Calculated properties

Task: estimate the r²SCAN result for Pd5NiGe3 (Amm2).
Answer: length of lattice vector a 3.529 Å, unit-cell edge length b 11.44 Å, cell length c 6.487 Å, D_calc 10.25 g/cm3 and mean NN distance 2.463 Å

Q: What does GGA-PBE give for Mn3SnN (P-4m2)?
A: The D_calc is 8.089 g/cm3, the mean NN distance is 2.122 Å, the length of lattice vector a is 3.962 Å, the cell length c is 3.892 Å and the mean Sn-site bond distance (CN = 12) is 2.785 Å.

Task: estimate the GGA-PBEsol result for HfZrN (Cmmm) ((100) biaxial strain, ε = -0.8%).
Answer: V/N 15.2 A^3/atom

Q: What does MACE-MPA-0 (machine-learned potential) give for AuCu3OS (R3m) (remark: doubtful: it relaxed to a cell whose proportions differ from the given one's by over 8%; without LO-TO splitting)?
A: The highest-frequency Γ mode without LO–TO splitting is 462 1/cm.

Q: What does GGA-PBE give for rock-salt BaS (Fm-3m)?
A: The electron band mass is 0.45 m₀.

Q: What does LDA (VWN) give for WMo (Cmm2)?
A: The density of electronic states g(E) within roughly 0.2 eV on either side of the Fermi level is 0.531 states/eV per atom.

Q: What does PET-OMAD-S (machine-learned potential) give for MnP-type NiSi (pressurized to 20 GPa)?
A: The lowest zone-center optical phonon frequency (negative if imaginary) is 186.8 1/cm.

Q: What does rev-vdW-DF2 give for W2NCl8 (P-1) (+2% biaxial strain in the (001) plane)?
A: The calculated E_gap is 0.00 eV.

Q: What does PET-OMat-S (machine-learned potential) give for MgBi2 (Cmcm)?
A: The V/N is 28.5 A^3/atom.

Q: What does GGA-PBEsol give for BaZrIn6 (P4/mmm) (uniaxial [001] strain of +2%)?
A: The V/N is 25.2 A^3/atom.

Q: What does MACE-MPA-0 (machine-learned potential) give for Hf2TaNiSi4 (Pm)?
A: The lowest zone-center optical phonon frequency (negative if imaginary) is 84.10 1/cm.

Task: estimate the GGA-PBE result for HfTi2SiO8 (Pmmm).
Answer: direction-averaged hole mass mh (harmonic mean) 2.365 m₀

Q: What does r2SCAN+rVV10 give for Mg2Ge3O8 (P63mc) (remark: doubtful: it includes the strain energy of another functional's geometry)?
A: The heat of formation is -2.27 eV/atom.

Task: estimate the GGA-PBE result for Ga3ScO6 (Cm) (-3.6% biaxial strain in the (001) plane, other dimensions held) (remark: doubtful).
Answer: direction-averaged hole mass mh (harmonic mean) 3.447 m₀

Task: estimate the r²SCAN result for LuAu2In (Fm-3m) (+1.5% biaxial strain in the (001) plane).
Answer: V/N 20.4 A^3/atom
In the lab, unstrained LuAu2In (Fm-3m) shows a volume of 19.84 Å³/atom (diffraction).

Q: What does WC give for WAl (Cmmm) (same cell size and shape as NbAl)?
A: The density of electronic states g(E) within roughly 0.2 eV on either side of the Fermi level is 0.711 states/eV per atom and the average Fermi velocity is 6.047 10⁵ m/s.

Q: What does r²SCAN give for HfZrS4 (P21/c) (remark: doubtful: it includes the strain energy of another functional's geometry)?
A: The heat of formation is -1.71 eV/atom.

Q: What does PBE+D3(BJ) give for In2SbAs (P4mm)?
A: The V/N is 25.6 A^3/atom.

Task: estimate the MACE-MPA-0 (machine-learned potential) result for Zr8Al2C3N3 (P-3m1).
Answer: V/N 14.8 A^3/atom

Q: What does GGA-PBE give for half-Heusler TiNiSi?
A: The direction-averaged hole mass mh (harmonic mean) is 1.138 m₀.

Task: estimate the PET-MAD-S 1.6 (machine-learned potential) result for InGaSeTe (Fmmm).
Answer: V/N 28.7 A^3/atom

Task: estimate the MACE-MPA-0 (machine-learned potential) result for GaAlO3 (R-3) ((10-10) biaxial strain, ε = -2.4%).
Answer: V/N 9.1 A^3/atom

Q: What does GW (G0W0 from PBE) give for TiSnSi2O8 (P3) (pressurized to 3 GPa)?
A: The calculated E_gap is 6.35 eV.

Q: What does GGA-PBE give for Ge2COS (Cc) ((001) biaxial strain, ε = -1.5%)?
A: The V/N is 17.7 A^3/atom.